orthorhombic tridymite (SiO2) [C2221] by DFT-PBEsol (remark: doubtful) => orientationally averaged effective hole mass (harmonic average) 2.306 m0
CuO [P42/mmc], -2% uniaxial strain along [100] by DFT-PBE => volume per atom 11.1 Å³ per atom [experimental value: unstrained CuO (C2/c): volume 9.85 Å³/atom (diffraction)]